As measured, TaP (I41md) at ambient pressure has a band gap of 0 eV (metallic, no gap). We ran PBEsol on TaP [I4₁md] (under 4 GPa pressure) and found that its calculated band gap is 0.00 eV. In the lab, unstrained GeTe (R3m) shows an optical gap of 0.8 eV (crystalline, approximate absorption edge, probably Burstein-shifted above the true gap). We ran PBE on α-GeTe (biaxial ε∥ = -1.2%, (0001) plane) and found that its calculated band gap is 0.49 eV.